Simulation summary

| formula | symmetry | case | method | remark | result | experiment |
|---|---|---|---|---|---|---|
| 1T-platinum diselenide | P-3m1 | (0001) in-plane biaxial strain of +1% | vdW-DF-cx | - | volume 20.8 Å3/atom | unstrained PtSe2 (P-3m1): volume 20.18 Å³/atom (diffraction) |
| ordered Mg0.5Zn0.5SiO3 | R3 | - | MACE-MPA-0 (machine-learned potential) | - | frequency of the lowest Γ-point optical mode (negative values denote imaginary frequencies) 135.9 cm-1 | - |
| ordered Sn0.5Ge0.5N | Ima2 | - | DFT-r2SCAN | - | hole effective mass (harmonic mean over directions) 0.521 m_0 | - |
| ordered Mg0.5Cd0.5 | P3m1 | (0001) in-plane biaxial strain of +4.5% | WC | doubtful: the k-mesh, or the interpolation on it, may be too coarse | DOS near EF (about ±0.2 eV) 0.409 states/eV per atom | - |
| EuLaAu7 | R-3m | - | PBE+U | - | enthalpy of formation -0.51 eV/atom | - |
| Hf3Ta3C4 | P3m1 | - | r2SCAN+rVV10 | - | calculated bandgap energy 0.00 eV | - |
| Na5V2O6 | P-31m | - | PBE+U | - | volume 13.2 Å3/atom | - |
| AgCuS2 | P2_1/c | - | DFT-PBE | - | volume 19.9 Å3/atom | - |
| NaSmNi4Si2 | P-6m2 | - | PET-OMat-S (machine-learned potential) | - | Voigt–Reuss–Hill shear modulus 33.33 GPa; Young's modulus E in the Hill approximation 86.77 GPa; elastic constant C11 187.5 GPa; elastic constant C12 76.77 GPa; elastic constant C13 29.08 GPa; elastic constant C33 84.12 GPa | - |
| RbLuTi2O6 | Amm2 | - | DFT-HSE06 | - | calculated bandgap energy 4.01 eV | - |
| MnNiSeTe | P3m1 | constrained to the MnZnSeTe lattice | DFT-PBE | doubtful | average distance from each atom to its closest neighbor 2.737 Å; mean distance d_avg of the 7 nearest atoms from the Ni site 2.779 Å | - |
| Pt2PAsSe6 | Cm | - | DFT-PBE | doubtful: it includes the strain energy of another functional's geometry | enthalpy of formation -0.13 eV/atom | - |